Calculated properties

## Ta<sub>2</sub>AgAl<sub>3</sub> intermetallic [P6<sub>3</sub>/mmc]
r²SCAN results
Ta-5d N(E<sub>F</sub>) per eV per Ta atom: 0.40
Ag-4d N(E<sub>F</sub>) per eV per Ag atom: 0.032
Al-3p N(E<sub>F</sub>) per eV per Al atom: 0.065

## SrCrSn(PO<sub>4</sub>)<sub>3</sub> [R-3]
r2SCAN+U results
electric field gradient V<sub>zz</sub> at P: -2.06 ×10²¹ V/m²
electric field gradient asymmetry η at the phosphorus nucleus: 1

## Ag3SnAs7 [P21/m]
r²SCAN results
per-atom electron population of the occupied Ag(4d) states: 9.8
mean energy of the filled silver 4d states measured from the valence band edge: -4.70 eV
per-atom electron population of the occupied Sn(5s) states: 1.5
mean energy of the filled tin 5s states measured from the valence band edge: -7.63 eV
per-atom electron population of the occupied Sn(5p) states: 2.5
mean energy of the filled tin 5p states measured from the valence band edge: -3.71 eV

## Tl2Ca2RuO6 [C2/m]
r²SCAN results
magnitude of the spin contribution to the ruthenium magnetic moment in the presence of SOC: 1.21 μ_B
net μ<sub>spin</sub> (SOC): 1.99 μB per formula unit

## Hg<sub>2</sub>ReBr<sub>8</sub> (mercury rhenium bromide) [C2/m]
r2SCAN+rVV10 shifted to the HSE06 gap results
calculated absorption onset energy minus bandgap: 0.08 eV
lowest photon energy with direct absorption coefficient α<sub>dir</sub> ≥ 10 μm⁻¹: 2.57 eV
direct-transition absorption coefficient α(589 nm): 0.00 per μm
theoretical maximum power conversion efficiency of a 0.5 μm thick solar cell from direct absorption: 16.1 %

## CeRhAs (cerium rhodium arsenide) [Pnma]
r²SCAN results
volume: 20.3 Å^3/atom
experiment: volume 19.92 Å³/atom (diffraction)

## HfZr<sub>3</sub>Sn<sub>2</sub>C<sub>2</sub> (hafnium zirconium tin carbide) [P3m1]
r²SCAN results
CIE 1976 lightness: 75
CIELAB a* (+ red, − green): 0.00
CIE b*: -2
C* (CIELAB color): 2

## Fe<sub>3</sub>Co<sub>3</sub>Si<sub>2</sub> (iron cobalt silicide) [Pmmm]
r²SCAN results
on-site magnetic moment m_Si: -0.07 μ_B

## CuMnVO<sub>4</sub> (copper manganese vanadium oxide) [Cmcm]
r2SCAN+U results
per-atom electron population of the occupied Cu(3d) states: 9.7
mean energy of the filled copper 3d states measured from the valence band edge: -1.06 eV
per-atom electron population of the occupied Mn(3d) states: 5.1
mean energy of the filled manganese 3d states measured from the valence band edge: -3.41 eV
per-atom electron population of the occupied V(3d) states: 3.0
mean energy of the filled vanadium 3d states measured from the valence band edge: -5.26 eV

## LaPt3Ge [Cmcm]
r²SCAN results
per-atom electron population of the occupied Ge(4s) states: 1.4
Ge 4s-band center vs. E<sub>F</sub> (occupied states): -9.84 eV
per-atom electron population of the occupied Ge(4p) states: 2.7
Ge 4p-band center vs. E<sub>F</sub> (occupied states): -4.39 eV

## Cs<sub>2</sub>AsH [Cmcm]
r2SCAN+rVV10 results
formation energy from the elements: -0.50 eV atom⁻¹

## Hg<sub>3</sub>NpSe<sub>2</sub>Cl<sub>6</sub> [C2/m]
r2SCAN+rVV10 results
electron effective mass: 6.10 m_e

## Gd<sub>4</sub>C<sub>2</sub>Br<sub>3</sub> [Pnma]
r²SCAN results
unscreened plasma frequency: 1.93 eV
root-mean-square Fermi velocity: 4.06 ×10⁵ m/s
ρ<sub>0</sub> × λ: 59.8 ×10⁻¹⁶ Ω m²
ħω_p,min: 0.06 eV
maximum plasma energy ħω_p: 2.52 eV
figure of merit ρλ along the optimal transport axis: 35.4 ×10⁻¹⁶ Ω m²

## La<sub>2</sub>Au<sub>3</sub>Zn<sub>4</sub>Ge (lanthanum gold zinc germanide) [P-4m2]
r²SCAN results
average Bader volume of La: 22.6 Å³
average Bader volume of Au: 26.0 Å³
average Bader volume of Zn: 15.0 Å³
average Bader volume of Ge: 21.4 Å³

## MgAg<sub>4</sub>Sn intermetallic [Cmmm]
r²SCAN results
spectral reflectance R(λ) at 450 nm: 67 %
spectral reflectance R(λ) at 550 nm: 67 %
spectral reflectance R(λ) at 633 nm: 67 %
spectral reflectance R(λ) at 650 nm: 68 %

## Li<sub>4</sub>FeO(PO<sub>4</sub>)<sub>2</sub> [C2/m], 57Fe Mössbauer parameters
r²SCAN results
δ(Fe) relative to α-Fe: 0.10 mm/s
ΔE<sub>Q</sub>(Fe): 0.49 mm/s
electric field gradient V<sub>zz</sub> at Fe: 2.65 ×10²¹ V/m²
electric field gradient asymmetry η at the iron nucleus: 0.87
spin moment projected onto the Fe atomic sphere: 3.15 μ_B

## KCmO<sub>2</sub> [R-3m]
r²SCAN results
in-plane (ab) electron effective mass: 0.40 m_e
c-axis electron effective mass: 0.46 m_e

## Pd<sub>2</sub>Zn<sub>4</sub>GaAl intermetallic [P-6m2]
r²SCAN results
shear modulus G: 47.1 GPa
tensile modulus: 125 GPa
Poisson coefficient: 0.33
mass density: 7.72 g/cm^3
incompressibility K: 118 GPa
universal anisotropic index: 0.35

## SrZnOS [Pbca]
r²SCAN results
abs(C<sub>Q</sub>) for Zn: 17.5 MHz
frequency of the uppermost Zn NQR line: 5.11 MHz
electric field gradient V<sub>zz</sub> at O: 6.60 ×10²¹ V/m²
electric field gradient asymmetry η at the oxygen nucleus: 0.63
abs(C<sub>Q</sub>) for O: 4.09 MHz
frequency of the uppermost O NQR line: 1.15 MHz

## FePtSbO<sub>6</sub> [P-31c]
r2SCAN+U results
m<sub>h</sub> (∥ ab): 2.0 m_e
effective hole mass along the crystallographic c axis: 2.7 m_e

## TaCrB4 [P6/mmm]
r²SCAN results
DOS(E<sub>F</sub>) (with SOC): 0.20 per eV per atom
cohesive energy with SOC: 6.52 eV atom⁻¹

## NbPd<sub>6</sub>Cu<sub>5</sub> intermetallic [Cmmm]
r²SCAN results
average partial charge on niobium by Bader partitioning: 1.53 e
average partial charge on palladium by Bader partitioning: -0.40 e
average partial charge on copper by Bader partitioning: 0.17 e

## Mg<sub>2</sub>ZnSe<sub>2</sub>S [Cmc2<sub>1</sub>]
r²SCAN results
average Bader volume of Mg: 6.7 Å³
average Bader volume of Zn: 14.1 Å³
average Bader volume of Se: 41.1 Å³
average Bader volume of S: 33.5 Å³

## C6H8I4N4Pb [C2/c]
r2SCAN+rVV10 results
effective hole mass for density of states calculations: 0.99 m_e
N<sub>V</sub> (300 K): 2.5e+19 per cm³
VB1–VB2 splitting: 0.00 eV